Computed values

| Compound | Space group | System | Method | Result | measured |
|---|---|---|---|---|---|
| triclinic FeGa7(BAs4O16)(AsO4)5 | P1, #1 | - | r2SCAN+U | V/N 13.4 Å3/atom | - |
| triclinic cesium bromide Cs18Br19 | P-1, #2 | - | r2SCAN+rVV10 | V/N 38.9 Å3/atom | - |
| Ni6WO9 | R-3 | - | r2SCAN+U | crystal density 7.01 g/cm³; energy above the convex hull of competing phases 101 meV/atom | - |
| triclinic Al23VTe12S24(10-1) surface | P1, #1 | - | r²SCAN | surface energy 0.62 J m-2 | - |
| Hf5CuSn3 | P63/mcm | (11-22) surface | r²SCAN | workfunction 3.97 eV | - |
| Ba9Ca3La4Fe8O30 | P1 | (001) surface | r2SCAN+U | surface energy 1.06 J m-2 | - |
| Hf3SbN2 | P63/mmc | - | r²SCAN | total magnetic moment per atom 0.00 μ_B/atom | - |
| Li2Ca6Mg3ZrS12 | C2/m | - | r2SCAN+rVV10 | total (electronic + ionic) dielectric constant ε0 for screening of a point charge 14.6 | - |
| monoclinic RbSi2P3 | C2/c, #15 | - | r²SCAN | total magnetic moment per atom 0.00 μ_B/atom | - |
| hexagonal PbMgAl2Mo3O11 | P63mc, #186 | - | r²SCAN | total magnetic moment per atom 0.00 μ_B/atom | - |
| orthorhombic Fe-Pd-Cd compound FePd3Cd | Cmmm, #65 | - | r²SCAN | V/N 15.3 Å3/atom | - |
| orthorhombic lithium calcium silicide LiCa2Si3(111) surface | Fmmm, #69 | - | RPBE | adsorption energy of atomic nitrogen at the GGA-RPBE level -0.59 eV | - |
| monoclinic tantalum nitride Ta5N6 | C2/m, #12 | - | r²SCAN | heat of formation -1.22 eV per atom | - |
| Y15Zr22N40 | R-3m | - | r²SCAN | V/N 13.6 Å3/atom | - |
| tetragonal rubidium barium niobium oxide RbBa4Nb11O22 | P4/mmm, #123 | - | r²SCAN | cohesive energy per atom 6.55 eV per atom; electronic density of states at the Fermi level N(EF) 0.149 per eV per atom | - |
| monoclinic strontium magnesium cadmium phosphide SrMgCdP2 | C2/m, #12 | - | PBEsol | total magnetic moment per atom 0.00 μ_B/atom | - |
| orthorhombic lithium magnesium oxide Li2MgO2 | Pmma, #51 | - | HSE06 | calculated bandgap 5.80 eV | - |
| HfGeTe | P4/nmm | - | r²SCAN | V/N 21.4 Å3/atom | volume = 21.22 Å³/atom (diffraction) |
| monoclinic cesium niobium oxide CsNb8O14 | C2/m, #12 | - | r²SCAN | bulk modulus 180 GPa | - |
| Hf9Ta7N24 | Pm | - | r²SCAN | heat of formation -1.47 eV per atom | - |
| cubic Sr4ZrGe3O12 | Im-3m, #229 | - | HSE06 | calculated bandgap 4.40 eV | - |
| orthorhombic Na-La-Ga compound NaLa3Ga4 | Pmmn, #59 | - | r2SCAN+rVV10 | heat of formation -0.62 eV per atom | - |
| rhombohedral lead zinc palladium fluoride PbZn6Pd7F42 | R-3, #148 | - | r2SCAN, from the elastic constants | longitudinal sound velocity vl (polycrystalline average) 3.74 km/s; transverse elastic wave velocity vt of the polycrystalline material 2.21 km/s; elastic Debye temperature 299 K | - |
| Ti3GaO | Cmcm | (001) surface | RPA, on RPBE's structures | CO adsorption energy (RPA) -2.41 eV | - |